CsNaMoCl6 (space group P312), +2.4% biaxial strain in the (0001) plane
functional: MACE-MPA-0 (machine-learned potential)
volume: 36.3 Å³ per atom

BaPb2SnTe4 (space group P4/mmm, no. 123)
functional: r2SCAN+rVV10
volume: 36.1 Å³ per atom

CaAuInGa (space group C2/m, no. 12), at p = 3 GPa
functional: HSE12
volume: 20.9 Å³ per atom

Zn5SeTe4 (space group R3m, no. 160)
functional: PBEsol
volume: 26.8 Å³ per atom

TaMo6 (space group R-3m, no. 166)
functional: LDA
volume: 15.4 Å³ per atom

PdAuAgIn (space group I-4m2, no. 119)
functional: PBEsol
volume: 16.9 Å³ per atom

SrCaZn2Si2 (space group P-3m1, no. 164)
functional: r2SCAN
volume: 22.4 Å³ per atom

CrAu8 (space group I4/mmm, no. 139)
functional: HSEsol
volume: 16.8 Å³ per atom

InBi (space group F-43m, no. 216)
functional: PBEsol
volume: 37.9 Å³ per atom
expt.: InBi (P4/nmm): volume = 29.88 Å³/atom (diffraction)

Sn2Cd3STe4 (space group R3m, no. 160)
functional: PBEsol
volume: 34.4 Å³ per atom

Co4GaAl3 (space group Pmmm, no. 47)
functional: PBEsol
volume: 11.3 Å³ per atom

ZrAgCd2 (space group P4/mmm, no. 123)
functional: MACE-MPA-0 (machine-learned potential)
volume: 21.1 Å³ per atom

Al2PAs (space group R3m, no. 160)
functional: TM
volume: 21.4 Å³ per atom

LaZrAs (space group P4/nmm, no. 129)
functional: HSEsol
volume: 24.1 Å³ per atom

Ba2AuSi (space group R3m, no. 160)
functional: r2SCAN+SOC
volume: 39.0 Å³ per atom

IrB4 (space group R-3m)
functional: HSE06
volume: 8.3 Å³ per atom

BiPSe2I2 (space group Pm, no. 6)
functional: rVV10
volume: 33.1 Å³ per atom

NbAu (space group Pmma, no. 51)
functional: PET-OMat-S (machine-learned potential)
volume: 17.7 Å³ per atom

Hg2Be3S2Te3 (space group Imm2)
functional: HSE06
volume: 23.4 Å³ per atom

Ba2LaRuO6 (space group P-1), +1% biaxial strain in the (100) plane
functional: PBEsol
remark: not the ground state
volume: 15.5 Å³ per atom
expt.: unstrained Ba2LaRuO6 (P-1): volume = 15.59 Å³/atom (diffraction)

CdZn3S4 (space group Amm2, no. 38)
functional: PBEsol
volume: 20.5 Å³ per atom

InGa2P2Sb (space group Imm2, no. 44), under uniaxial strain of -1.5% in the [010] direction
functional: LDA
volume: 23.6 Å³ per atom

SrAlF6 (space group Fm-3m, no. 225)
functional: WC
volume: 18.6 Å³ per atom

Cu3TaS3Te (space group R3m)
functional: TM
volume: 21.1 Å³ per atom

SrLaCo2N2 (space group P-4m2, no. 115)
functional: r2SCAN
remark: doubtful: a missing or small moment may come from starting with too little spin, or none
volume: 16.3 Å³ per atom

In5AlSb6 (space group R3)
functional: MACE-MPA-0 (machine-learned potential)
volume: 34.9 Å³ per atom

TaTiSn2C4 (space group P3m1, no. 156)
functional: optPBE-vdW
volume: 15.3 Å³ per atom

rock salt BaTe
functional: PET-OMAD-S (machine-learned potential)
volume: 41.9 Å³ per atom
expt.: volume = 42.62 Å³/atom (diffraction)

In3AlAs3Sb (space group Pmm2, no. 25)
functional: BEEF-vdW
volume: 30.0 Å³ per atom

In2AlGaB2N6 (space group P1, no. 1), at p = 1.5 GPa
functional: r2SCAN
volume: 11.0 Å³ per atom

MgSiP2 (space group Cm, no. 8)
functional: vdW-DF2
volume: 22.4 Å³ per atom
expt.: MgSiP2 (I-42d): volume = 20.65 Å³/atom (diffraction)

Heusler MgSnNi2
functional: PBEsol
volume: 14.1 Å³ per atom
expt.: volume = 14.17 Å³/atom (diffraction)